Formula, Space group, Method, Result, measured
Fe3Ge2Sb, P6/mmm, r2SCAN meta-GGA, largest atomic magnetic moment 2.47 Bohr magnetons; saturation magnetization 0.00 T; absolute DOS spin polarization at EF 0.0 %; min(E_non-FM) − EFM -52 meV per magnetic atom, -
Ba2Cu4Zr3S10, C2/m, HSE06 hybrid DFT, calculated Eg^dir 1.03 eV, -
LuFeO3, Pnma, r²SCAN+rVV10, total magnetic moment per atom 0.00 μB/atom, "saturation moment per atom = 0.0108 μB (orthoferrite, in a saturating field, weak ferromagnetic moment of canted antiferromagnet)"
AsRb3Se4, I-43m, r²SCAN+rVV10, mass density 3.95 g/cm3; E_hull (compound itself excluded from the hull) 37 meV atom⁻¹; energy of cohesion 3.00 eV atom⁻¹, -
KPtBi, P213, r2SCAN meta-GGA, cell volume per atom 32.2 Å³ per atom, -
Sn, C2/m, DFT (PBE), formation enthalpy 0.04 eV atom⁻¹, "Sn (gray, Fd-3m): formation enthalpy = -0.5 kcal/mol (298 K)"
CrLi2O4, I-42d, DFT (PBE), cell volume per atom 12.0 Å³ per atom, CrLi2O4 (R-3): volume = 12.68 Å³/atom (diffraction)
F6MgPbRb2, Fm-3m, HSE06 hybrid DFT, cell volume per atom 17.4 Å³ per atom, -
Co5Mn2Sb, P4/mmm, r2SCAN meta-GGA, mass density 8.70 g/cm3; energy of cohesion 4.18 eV atom⁻¹; electronic density of states at the Fermi level N(EF) 0.35 per eV per atom, -
Cd2ILa3, P4/mmm, DFT (PBE), largest atomic magnetic moment 0.05 Bohr magnetons; saturation magnetization 0.01 T; absolute DOS spin polarization at EF 2 %; min(E_non-FM) − EFM 1 meV per magnetic atom, -
LuRu2Si2, I4/mmm, DFT (PBE), calculated electronic band gap 0.00 eV, -
MgBe4BN2, R-3m, DFT (PBE), total magnetic moment per atom 0.00 μB/atom, -